We ran r2SCAN+rVV10 on half-Heusler ErPdBi and found that its K0 is 94 GPa.

We ran PBE0 on L12 NbRh3 and found that its mean atomic volume is 14.2 A^3/atom. Experimentally, NbRh3 (Pm-3m) has a volume of 14.43 Å³/atom (diffraction).